Calculated properties

MnCuTi2O6 (R3)
functional: PBEsol
net magnetization: 0.40 μB/atom

cubic Co3O4
functional: revPBE
net magnetization: 0.00 μB/atom

HfV3N4 (P4/mmm), on the lattice of HfTi3N4
functional: optB88-vdW
remark: doubtful
net magnetization: 0.17 μB/atom

Be3MnAu3Ag (R3)
functional: PBE
net magnetization: 0.00 μB/atom

Mn2FeNi (P4mm)
functional: r²SCAN
net magnetization: 2.25 μB/atom

L10 MnAl
functional: r²SCAN
net magnetization: 1.29 μB/atom

MoNbTi2O8 (C2/m), -2% biaxial strain in the (010) plane
functional: PBE
net magnetization: 0.19 μB/atom

KCoMo2O8 (C2/m)
functional: r²SCAN
net magnetization: 0.33 μB/atom

VNb2TaO8 (Pm)
functional: WC
net magnetization: 0.20 μB/atom

Pr3GaC (Pm-3m)
functional: r²SCAN
net magnetization: 1.28 μB/atom

NiFe (Pm-3m)
functional: LDA
net magnetization: 1.69 μB/atom
experiment: Fe0.5Ni0.5 (alloy, Fm-3m): saturation moment per atom 1.65 μB (magnetisation)

alpha-Cr2O3
functional: TPSS
net magnetization: 0.00 μB/atom

Na3CoNi4O8 (C2/m)
functional: r²SCAN
net magnetization: 0.12 μB/atom

body-centered cubic Ni
functional: LDA
net magnetization: 0.55 μB/atom
experiment: Ni (bcc, Im-3m): saturation moment per atom 0.52 μB (film, grown on GaAs(100), thickness up to 3.5 nm)

Mg3CoF8 (Cmmm), +2% biaxial strain in the (100) plane
functional: PBE+U
net magnetization: 0.25 μB/atom

CoPd2As (Pnma)
functional: PBE
net magnetization: 0.00 μB/atom